{"compound": "hexagonal GeSb4Te7", "system": "uniaxial strain ∥ [1-100]: +2.4%", "experiment": "unstrained GeSb4Te7 (P-3m1): a = 4.27, c = 23.84 Å (powder, X-ray diffraction); unstrained GeSb4Te7 (trigonal, P-3m1): density 6.503 g/cm³ (calculated from lattice parameters)", "method": "r2SCAN+rVV10", "lattice constant a [Å]": 4.342, "cell parameter along the c axis [Å]": 23.82, "density ρ [g/cc]": 6.296, "nearest-neighbor distance averaged over all atoms [Å]": 3.010, "shortest Sb–neighbor distance in the first coordination shell [Å]": 2.996, "maximum distance from Sb to its first-shell neighbors [Å]": 3.185}
{"compound": "InGa3P2Sb2", "space_group": "P3m1", "method": "PBEsol", "stiffness matrix element C33 [GPa]": 131.1, "stiffness matrix element C44 [GPa]": 27.88, "Poisson's ratio (Voigt–Reuss–Hill average)": 0.270, "Vickers hardness H_V from an empirical formula [GPa]": 4.963, "longitudinal sound velocity v_l (polycrystalline) [km/s]": 4.518, "v_t (polycrystal) [km/s]": 2.536}
{"compound": "BSi2As", "space_group": "#122", "system": "(100)-plane biaxial strain: +0.5%", "method": "r2SCAN+SOC", "atomic volume [Å³/atom]": 16}
{"compound": "ZrSnO4", "space_group": "#141", "method": "HSE06", "remark": "without LO-TO splitting", "highest Γ-point phonon frequency [cm⁻¹]": 867}